[r2SCAN] Ge15Si in F-43m: calculated E_gap = 0.46 eV
[HSE06] Zn₃H₂I₄ in C2/c: calculated E_gap = 3.57 eV
[HSE06] CaNaKSiS₄ in Cc: calculated E_gap = 4.19 eV
[DD-r²SCANH with spin-orbit coupling] TlPO3 in P-421c: calculated E_gap = 5.61 eV
[rev-vdW-DF2] Sn2SbTe in P4/mmm: calculated E_gap = 0.00 eV
[HSE06+D3] OF2 in Aea2: calculated E_gap = 6.23 eV
[HSE06] spinel MgGa2O4 in Fd-3m: calculated E_gap = 5.14 eV
[HSE06] Bi₂DyO₄I in P4/mmm (remark: 4f levels left out): calculated E_gap = 2.17 eV
[r2SCAN] NbSnBaRbO₆ in F4̄3m: calculated E_gap = 3.62 eV
[r²SCANh] LiGaTi2O6 in R3: calculated E_gap = 4.59 eV
[DD-r²SCANH with spin-orbit coupling] Cs2MnAl(CN)6 in Fm-3m: calculated E_gap = 5.70 eV
[r2SCAN] CoRuN2 in I-42d: calculated E_gap = 0.00 eV
[HSE06+D3] As₂Te₂S in R3̄m: calculated E_gap = 0.83 eV
[r2SCAN] Zr₇Sr₂O₁₆ in P1̄: calculated E_gap = 4.21 eV
[r²SCAN+U] NiK₂O₂ in Pa3̄: calculated E_gap = 2.78 eV
[HSE06] ZnCdTeSe in R3m: calculated E_gap = 1.60 eV
[HSE06] InCd₂CuS₄ in I4̄: calculated E_gap = 1.49 eV
[HSE06] ZnCN2 in I-4m2: calculated E_gap = 4.34 eV [measured: ZnCN2 (I-42d): band gap 4.32 eV (indirect gap)]
[r²SCAN+D4] Sb₂TeS₂ in Pnma: calculated E_gap = 0.70 eV
[r2SCAN] Ti₂O₂N in Immm: calculated E_gap = 0.00 eV
[HSE06] Mg₆Li₈Rb₅H₈F₁₇ in Amm2: calculated E_gap = 3.79 eV
[r²SCANh] TaSbO₄ in C2/c: calculated E_gap = 3.61 eV [measured: TaSbO4 (Pna21): band gap 3.7 eV (powder, diffuse reflectance)]
[TASK] Zn₄InO₈N in P2₁: calculated E_gap = 1.89 eV
[r²SCAN+rVV10] Sc2SnSbTe2 in P-4m2: calculated E_gap = 0.00 eV